HSE06 predicts that orthorhombic CaLaAuCu (space group Amm2) has a density of states N(E) averaged over approximately EF ± 0.2 eV of 0.626 states/eV per atom and a Fermi velocity averaged over the Fermi surface of 4.351 10⁵ m/s.
r2SCAN gives beta-Ti3Au (space group Pm-3n) an electron-phonon resistivity at 300 K of 44.2 μΩ cm.
DSH gives monoclinic AgP2 (silver diphosphide) (space group P2_1/c) ((100) plane strained biaxially by +2%) a calculated band gap Eg of 1.34 eV.
PBEsol gives Li2MgZnN2 (space group R3m) (remark: without LO-TO splitting) a maximum zone-center phonon frequency (no LO-TO splitting) of 551 cm^-1.
PBEsol gives rhombohedral Ge4SnSSe4 (space group R3m) (ε_[1-100] = +0.75%, uniaxial) a softest optical mode frequency at q = 0 (negative if unstable) of 44.75 cm^-1.
PBEsol predicts that cubic TaW2Ru (space group F-43m) has an electron-phonon resistivity at 300 K of 29.0 μΩ cm.
r2SCAN gives PtCd (space group P4/nmm) an out-of-plane (c-axis) ρλ product of 15.20 10⁻¹⁶ Ω m².
HSE06 predicts that rhombohedral Sc2In2AlN5 (space group R-3m) (under 4.5 GPa pressure) has a calculated band gap Eg of 2.58 eV.
BEEF-vdW gives hexagonal CrAs2 (chromium diarsenide) (space group P-6m2) an average volume per atom of 17.7 Å^3/atom.
PET-OMAD-S (machine-learned potential) gives In4AlAs5 (space group R3m) a softest optical mode frequency at q = 0 (negative if unstable) of 31.18 cm^-1.
r²SCAN+rVV10 predicts that orthorhombic HfSn2 (space group Cmcm) ((001) plane strained biaxially by -2.25%) has a density of states N(E) averaged over approximately EF ± 0.2 eV of 0.342 states/eV per atom.
HSE06 predicts that monoclinic InB3P2Sb2 (space group C2) has a calculated minimum direct band gap of 0.559 eV and a hole effective mass mh* harmonically averaged over directions of 0.221 mₑ.
PET-MAD-S 1.6 (machine-learned potential) gives monoclinic Sc2InAlN4 (space group C2/m) (ε_[100] = -1.6%, uniaxial) an E_strained − E_unstrained of 3.483 meV atom⁻¹ and a stress along the uniaxial loading direction (positive for tension) of -6.378 GPa.
PBEsol+DMFT predicts that cubic Rb2LiMoF6 (space group Fm-3m) (same cell size and shape as K2LiMoF6) has a maximum dynamically screened moment of a d shell in the paramagnetic state of 2.854 μB and a largest instantaneous d-shell moment m_inst of 2.952 μB.
PBEsol gives monoclinic NaBiS2 (sodium bismuth sulfide) (space group Pm) a calculated band gap Eg of 0.19 eV. In experiments on NaBiS2 (alloy, Fm-3m), the band gap is 1.4 eV (nanostructure, optical absorption).
HSE06 predicts that cubic TaNiCu4 (space group F-43m) has a softest optical mode frequency at q = 0 (negative if unstable) of 75.83 cm^-1.
r2SCAN gives cubic NiAg3 (space group Pm-3m) (remark: without LO-TO splitting) a maximum zone-center phonon frequency (no LO-TO splitting) of 192 cm^-1.
HSE06 predicts that orthorhombic TaMoPtNi (space group Pmmm) has a ΔHf of -0.32 eV atom⁻¹.
PET-OMAD-S+D3(BJ) (machine-learned potential) predicts that rhombohedral In2Sb2S3Se3 (space group R3m) has a softest optical mode frequency at q = 0 (negative if unstable) of 29.72 cm^-1.
PET-OMAD-S (machine-learned potential) gives GeSi3 (space group Fmm2) a bulk modulus B0 of 76 GPa.
r²SCAN+D3(BJ) gives monoclinic InGaTe3 (space group P2_1/m) an average volume per atom of 34.2 Å^3/atom.
PET-OMat-S (machine-learned potential) gives tetragonal V2Ir3In (space group P4/mmm) a highest Gamma-point phonon wavenumber of the calculated cell of 292.9 cm^-1.
PBEsol gives Hf8Rh2AgAu (space group I4/mmm) (-3% biaxial strain in the (110) plane, other dimensions held) (remark: without LO-TO splitting) a maximum zone-center phonon frequency (no LO-TO splitting) of 191 cm^-1.
r2SCAN predicts that HgCd4STe4 (space group R3m) has a calculated band gap Eg of 0.31 eV.
PET-OMAD-S+D3(BJ) (machine-learned potential) gives orthorhombic Zn2Cd3SSe4 (space group Imm2) ((001) plane strained biaxially by +1.5%) an average volume per atom of 24.4 Å^3/atom.
PBEsol predicts that TaV2N3 (space group P4/mmm) (on the lattice of TaNb2N3) (remark: without LO-TO splitting) has a maximum zone-center phonon frequency (no LO-TO splitting) of 516 cm^-1.
LDA predicts that Rb2BaCd2O4 (space group C2/m) has an average volume per atom of 19.9 Å^3/atom.
r2SCAN gives cubic CdSn3Se4 (space group Pm-3m) a density of states N(E) averaged over approximately EF ± 0.4 eV of 0.140 states/eV per atom, a VRH shear modulus G of 28.88 GPa, an aggregate Young's modulus Y (VRH) of 73.96 GPa, a highest Gamma-point phonon wavenumber of the calculated cell of 101.9 cm^-1, an excess enthalpy over a mechanical mixture of Fm-3m CdSe and Fm-3m SnSe of 14.35 meV atom⁻¹ and a Poisson's ratio from the Hill-averaged bulk and shear moduli of 0.280.
PBEsol predicts that trigonal SrBaCu2As2 (space group P-3m1) has a bulk modulus B0 of 62 GPa.
HSEsol+SOC gives tetragonal BaRuNiAs2 (space group I-4m2) a calculated band gap Eg of 0.00 eV.
r2SCAN gives orthorhombic Ga3Al2AsBi4 (space group Imm2) a crystallographic density Dx of 6.479 g/cm^3, a mean nearest-neighbour distance of 2.676 angstrom, a lattice parameter a of 4.394 angstrom, a lattice parameter b of 4.404 angstrom, a c-axis length of 31.10 angstrom and a ⟨dNN⟩ (Bi site, 4-fold coordination) of 2.729 angstrom.
PBEsol gives rhombohedral CrNiO3 (space group R-3) a ΘD (elastic) of 607.3 K.